How well do first-principles methods describe C16H30Si2 (P-1)?

Volume. Calculations give 8.94 Å³/atom with r2SCAN+rVV10, 8.627 Å³/atom with PET-OMAD-S+D3(BJ) (machine-learned potential) and 9.231 Å³/atom with HSE06+D3(BJ). In the lab it is 9.78 Å³/atom (178 K, diffraction).